Volume, by material and method

### C7H5Cl5OTi (P-1)
| source | value | notes |
|---|---|---|
| r2SCAN+rVV10 | 15.03 Å³/atom | calculated |
| expt. | 15.56 Å³/atom | 123 K, diffraction |

### Th2Cu (I4/mcm)
| source | value | notes |
|---|---|---|
| PBEsol | 24.37 Å³/atom | calculated |
| r2SCAN+rVV10 | 25.03 Å³/atom | calculated |
| SevenNet-0 (machine-learned potential) | 25.57 Å³/atom | calculated |
| r2SCAN+SOC | 25.46 Å³/atom | calculated |
| PET-OMat-S (machine-learned potential) | 25.7 Å³/atom | calculated |
| PBE | 25.64 Å³/atom | calculated |
| MACE-MPA-0 (machine-learned potential) | 26.06 Å³/atom | calculated |
| r2SCAN | 25.47 Å³/atom | calculated |
| expt. | 26.00 Å³/atom | diffraction |

### Cu2CdSnSe4 (I-42m)
| source | value | notes |
|---|---|---|
| LDA | 23.21 Å³/atom | calculated |
| expt. | 24.26 Å³/atom | diffraction |

### U2(C2O4)F6·2H2O (C2/c)
| source | value | notes |
|---|---|---|
| r2SCAN+U | 11.29 Å³/atom | calculated |
| expt. | 11.22 Å³/atom | 293 K, diffraction |